First-principles data

The Ag$_{Ni}$ defect (site 2 of 2) in IrPtNi$_{2}$Si$_{4}$ [No. 6] (substituted fraction x = 1/8) was studied in DFT-LDA (remark: doubtful: it includes the strain energy of another functional's geometry), where its substitution energy equals 1.86 eV.
sphalerite-type cadmium(II) telluride was studied in rSCAN (remark: doubtful: it includes the strain energy of another functional's geometry), where its energy of formation equals -0.55 eV/atom. In the lab, it shows a formation enthalpy of -100 kJ/mol, or -0.518 eV/atom (zincblende).
B1 lithium chloride was studied in PBE0, where its calculated widest gap near the Fermi level equals 8.585 eV and its calculated gap between filled and empty levels equals 8.585 eV. Experimentally, it has a band gap of 9.4 eV.
A (10-10) film of TaNb2N3 (about 7 Å thick ({11-20} on the underlying hexagonal axes)) was studied in HSEsol, where its calculated band gap equals 0.00 eV.
Cl substituting for Te in InNbSe2Te2 [P2/m] (1 in 8) was studied in rev-vdW-DF2, where its density of states within about 0.4 eV of the Fermi level equals 0.416 states/eV per atom.
The Ta$_{W}$ defect in MoB-type tungsten monoboride (12.5% Ta doping) was studied in DFT (PBE), where its density of states within about 0.4 eV of the Fermi level equals 0.303 states/eV per atom.
The (100) surface plane of ordered Ga$_{0.5}$Al$_{0.5}$ [No. 39] (t$_{film}$ = 9.1 Å) was studied in DFT (PBEsol), where its calculated band gap equals 0.00 eV.
Within DFT (PBE), the (010) surface plane of PtPdSi$_{2}$ [No. 26] (t$_{film}$ = 6.1 Å) is found to have a work function of 4.88 eV.
Within HSE06@PBE, the (11-20) surface plane of wurtzite zinc monoselenide [No. 186] (t$_{film}$ = 4.0 Å) is found to have a calculated smallest direct gap of 3.654 eV. As measured, bulk ZnSe (wurtzite, P63mc) has a band gap of 2.8 eV (0 K, direct).
The Ta$_{Li}$ (q = 0) defect in lithium metatantalate [No. 63] (periodic cell with 30 atoms) was studied in HSE03, where its calculated widest gap near the Fermi level equals 2.637 eV, its calculated gap between filled and empty levels equals 0.280 eV, its net spin moment of the cell equals 2 μB and its largest spin moment on one atom equals 0.607 μB. Measurements on undoped LiTaO3 (near-stoichiometric ferroelectric LiTaO3, R3c) find an optical gap of 4.7 eV (UV-visible-NIR absorption).
Within r2SCAN+rVV10, B3 aluminium arsenide is found to have a calculated smallest direct gap of 2.341 eV. In experiments on it, the smallest direct gap is 3.02 eV (zincblende, 300 K, earlier measurement quoted from literature).
Within HSEsol, a sheet of MoSeTe [P63mc] (2 layers) (remark: doubtful) is found to have an ionization energy of 4.58 eV.
Within PBE+D3(BJ), BiSb$_{3}$Se$_{2}$Te$_{4}$ [No. 8] is found to have a volume of 30.2 Å³/atom.
An isolated sheet of Sn$_{5}$ZnO$_{6}$ [No. 25] (number of layers: 1) was studied in r2SCAN+rVV10, where its calculated band gap equals 2.91 eV.
The (11-20) surface of GaAlN2 [P3m1] (9.5 Å film) was studied in PBEsol+D3(BJ) (remark: doubtful: it includes the strain energy of another functional's geometry), where its surface energy equals 2.53 J/m2.
Within DFT (PBEsol), the (11-20) surface plane of Ti$_{4}$CdAlC$_{2}$ [No. 187] (t$_{film}$ = 7.6 Å) is found to have a density of states within about 0.2 eV of the Fermi level of 0.853 states/eV per atom.
Within PBE+D3(BJ), an isolated sheet of GeAsSe is found to have an electron affinity of 3.57 eV.
Within vdW-DF, the (110) surface of MnCo3 [Pmmm] (4.0 Å film) (remark: doubtful: it includes the strain energy of another functional's geometry) is found to have a surface energy of 1.92 J/m2.
Within DFT (PBEsol), the (001) surface plane of Mg$_{3}$Ru$_{2}$ [No. 213] (t$_{film}$ = 3.4 Å) is found to have a work function of 3.91 eV.
The (110) surface of rock-salt YN [Fm-3m] (6.9 Å film) was studied in DFT (PBEsol), where its electron affinity equals 1.91 eV.
PtNiSi2 [Pmc21] was studied in DFT (PBE), where its lattice constant a equals 3.472 Å, its lattice constant b equals 5.862 Å, its lattice constant c equals 5.410 Å, its density equals 9.349 g/cm³, its mean distance to the nearest neighbour equals 2.339 Å and its shortest distance between two atoms equals 2.318 Å.
A sheet of BN [Fmm2] (1 layer) was studied in DFT-LDA, where its cleavage energy equals 0.17 J/m2.
Within HSE06@PBE, ordered Ge$_{0.5}$Si$_{0.5}$O$_{2}$ [No. 31] is found to have a calculated band gap of 4.86 eV.
The (010) surface plane of Na$_{3}$ScCl$_{6}$ [No. 14] (t$_{film}$ = 7.2 Å) was studied in DFT (r2SCAN) (remark: doubtful: it includes the strain energy of another functional's geometry), where its surface energy equals 0.30 J/m2.
Within r2SCAN+rVV10, Ti$_{4}$TaNb$_{2}$Al$_{9}$ [No. 47] (remark: doubtful: it includes the strain energy of another functional's geometry) is found to have an energy of formation of -0.38 eV/atom.
A sheet of Mo2S3Se [C2/m] (1 layer) was studied in PBE+D3(BJ) (remark: doubtful), where its electron affinity equals 3.84 eV.
Within WC, Mn3Ge [Pm-3m] is found to have a density of states within about 0.2 eV of the Fermi level of 1.100 states/eV per atom, a mean Fermi velocity of 1.877 10⁵ m/s, a spin polarisation near the Fermi level of 59.21 % and a largest spin moment on one atom of 1.692 μB. As measured, Mn3Ge (D0_19, P63/mmc) has an ordered moment of 2.4 μB (for Mn, 77 K, composition Mn3.4Ge).
Sn$_{2}$SiGeO$_{8}$ [No. 71] was studied in DFT (PBE) (remark: doubtful), where its static permittivity equals 14.4.
Within PET-OMat-S (machine-learned potential), the (110) surface plane of L10 NiPt [No. 123] (t$_{film}$ = 9.5 Å) is found to have a surface energy of 2.13 J/m2.
Within HSEsol, Pb$_{2}$Bi$_{2}$Fe$_{2}$ZrTiO$_{12}$ [No. 5] (remark: not the ground state; doubtful: it includes the strain energy of another functional's geometry) is found to have an energy of mixing from PbBiFeTiO6 and PbBiFeZrO6 in the Imm2 structure of -1.442 meV/atom.
Al2GaN3 [Cmc21] was studied in DFT (PBEsol), where its shear modulus (Hill average) equals 114.7 GPa, its Young's modulus (Hill average) equals 288.1 GPa, its energy of mixing from AlN and GaN in the P63mc structure equals 2.500 meV/atom, its Poisson's ratio (Hill average) equals 0.256, its Vickers hardness (empirical estimate) equals 17.31 GPa and its longitudinal speed of sound in a polycrystal equals 9.062 km/s.
The Cl$_{S}$ defect (site 3 of 4) in ordered W$_{0.5}$Mo$_{0.5}$S$_{2}$ [No. 160] (substituted fraction x = 1/16) was studied in PBE+D3(BJ), where its lattice constant a equals 3.158 Å, its lattice constant c equals 36.15 Å, its mean distance from the doped site to its 3 nearest neighbours equals 2.523 Å and its change in volume per atom equals 0.449 %.